DFT results

* Ti2Al3Pt3 in R-3m, rhombohedral, 2:2 superlattice: r2SCAN volume 15.2 Å³/atom
* Ta8CuAuGa2 in P4212, tetragonal, 2:2 superlattice: MACE-MPA-0 (machine-learned potential) volume 17.0 Å³/atom
* In2SbAs in Cm: LAK volume 33.7 Å³/atom
* Cu2CdGeS4 in I-42m: HSE06 volume 20.1 Å³/atom; vs measured: Cu2CdGeS4 (Pmn21): volume 19.85 Å³/atom (diffraction)
* HgZn2SeTe2 in C222: HSE06 volume 26.0 Å³/atom
* Nb2Al3Pt3 in Pmmm, orthorhombic, 1:1 superlattice: PET-MAD-S 1.6 (machine-learned potential) volume 15.5 Å³/atom
* Sr2Li2BiSbTe6 in P-1, 2 + 2 superlattice: r2SCAN volume 32.8 Å³/atom
* CsRb3Pt2Sb4 in Amm2: HSE06 volume 37.5 Å³/atom
* Ca2ZnCdP2 in P2/m, monoclinic, 2:2 superlattice: PET-OMat-S (machine-learned potential) volume 23.2 Å³/atom
* Ni2C in P63/mmc: SevenNet-0 (machine-learned potential) volume 9.4 Å³/atom
* BaLaNO in R3m, rhombohedral: HSE06 volume 19.7 Å³/atom
* RuNiPt4 in Amm2, orthorhombic: PBEsol volume 14.1 Å³/atom
* Ti4CrWAl2Ga2 in P2/m, 2 + 2 superlattice: PBEsol volume 15.6 Å³/atom
* Ti6SnPb in Pm-3, 1 + 1 superlattice: HSE03 volume 18.0 Å³/atom
* ZnSnTe2 in P-3m1, 3 + 3 superlattice: PET-OMat-S (machine-learned potential) volume 28.3 Å³/atom
* CuNi in P-6m2, 3 + 3 superlattice: EAM (force field) volume 11.5 Å³/atom
* Sr4BiSbBr2 in P2/m, monoclinic, 1:1 superlattice: PBEsol volume 35.9 Å³/atom
* Zr3SiB in Cmcm, orthorhombic: PBEsol volume 17.5 Å³/atom
* RuIrNi4Al2C in P4mm, tetragonal, 1:1 superlattice: SCAN+rVV10 volume 11.4 Å³/atom
* Sc2NAs in R-3m, rhombohedral: PBEsol volume 15.0 Å³/atom
* NiAuCuIn in P42/mmc, tetragonal: MACE-MPA-0 (machine-learned potential) volume 15.3 Å³/atom
* Zr2WAu in P4/mmm: rev-vdW-DF2 volume 19.1 Å³/atom
* ordered Zr0.5Ti0.5Te in P-6m2, hexagonal, 1:1 superlattice: r²SCAN-L volume 22.9 Å³/atom
* CoIr2PdSi2Ge2 in Pm, monoclinic, 1:1 superlattice: r2SCAN volume 14.4 Å³/atom
* Be4IrAl in F-43m, cubic: PBEsol volume 9.4 Å³/atom
* HfPdSi in Pnma, orthorhombic: HSE06 volume 16.1 Å³/atom; vs measured: volume 16.05 Å³/atom (diffraction)
* ZnSiAsP in P-4, tetragonal, 2:2 superlattice: PET-OMAD-S+D3(BJ) (machine-learned potential) volume 19.4 Å³/atom
* In2Au4BiSb in Amm2, 2 + 2 superlattice: BEEF-vdW volume 24.1 Å³/atom
* ordered Cd0.5Hg0.5Te in P3m1, trigonal, 1:1 superlattice: HSE12 volume 35.1 Å³/atom
* BaLiAs in Cmcm: PBEsol volume 30.7 Å³/atom
* La2Pd2Cu in Cmmm, orthorhombic: PET-OMat-S (machine-learned potential) volume 23.5 Å³/atom
* RbCs2Cu3P2 in R-3m: PET-OMat-S+D3(BJ) (machine-learned potential) volume 27.0 Å³/atom